Computed values

compound; space group; case; functional; remark; total magnetic moment per atom [μB/atom]; experimental value
tetragonal Mn4Fe2PtNi3; P4mm; -; DFT (r2SCAN); doubtful: it relaxed to a cell whose proportions differ from the given one's by over 8%; 2.3; -
Fe2Pt3Pd7; C2/m; -; vdW-DF-cx; -; 0.7; -
GdAuOSe; P4/nmm; -; WC; -; 1.8; -
rhombohedral BaCoCu2; R-3m; -; r2SCAN+rVV10; -; 0.5; -
hexagonal FeCoPt; P6_3/mmc; external pressure of 4.5 GPa; DFT (LDA); -; 1.6; -
orthorhombic FeCo2Ir2ZnGa2; Imma; -; hybrid DFT (HSE06); -; 0.7; -
monoclinic MnGeBr4; C2/m; using the MnGeCl4 cell parameters; hybrid DFT (HSE06); -; 0.8; -
MnFe2Pd2Ni7; Pmm2; +3% biaxial strain in the (001) plane; rMS-RPBEl; -; 1.3; -
hexagonal CsEuTe2; P6_3/mmc; uniaxial strain ε = +2.4% along [0001]; PBEsol+SOC; -; 1.6; -
orthorhombic Pt3Fe3Cu2; Cmmm; using the Ni3Fe3Cu2 cell parameters; DFT (PBEsol); -; 1.1; -
tetragonal Mn2AuSnS4; I-42m; -; v2-sregTM; -; 0.0; -
trigonal MgMn5Te6; P3m1; -; DFT (r2SCAN); -; 2.1; -
cubic CmPt2; Fd-3m; external pressure of 3 GPa; hybrid DFT (HSE06); -; 2.4; -
tetragonal Mn2GeSe4; I-42m; ε = -2.4% along [001], all other strain components zero; DFT (PBEsol); -; 0.0; -
trigonal NiAgB2Br8; P-3m1; -; revTPSS; -; 0.1; -
orthorhombic MnCoB2; Pmc2_1; external pressure of 2 GPa; hybrid DFT (HSE06); doubtful: the cell isn't fully relaxed; 1.2; Co0.5Mn0.5B (alloy, Pnma) at ambient pressure: saturation moment per atom 0.4245 μB (VSM)
Sr3CoN3; Cmcm; -; DFT (PBEsol); -; 0.0; -
tetragonal Mn2CoPd9; I4/mmm; I4/mmm chemical order, 56% hetero-pairs; EV93; -; 1.0; -
orthorhombic MnVPt6Ni; Fmm2; -; DFT (r2SCAN); doubtful; 0.4; -
tetragonal Co3B; I-42m; -; SOGGA; -; 0.8; Co3B (Fe3C type, Pnma): saturation moment per atom 0.84 μB (bulk magnetic measurements)
rhombohedral Fe6AlSi; R-3m; -; DFT (LDA); -; 1.4; Fe3Al0.5Si0.5 (alloy): saturation moment per atom 1.38 μB (10 K, spontaneous magnetisation, vibrating sample magnetometer)
Ti3Ta2AlC2; P3m1; on the lattice of Zr3Ta2AlC2; DFT (PBEsol); -; 0.1; -
cubic CrMn2Cu; Fm-3m; -; LDA (VWN); doubtful; 0.9; -
orthorhombic LiMgFeO3; Imm2; ε = +1.5% along [001], all other strain components zero; LMBJ; -; 0.0; -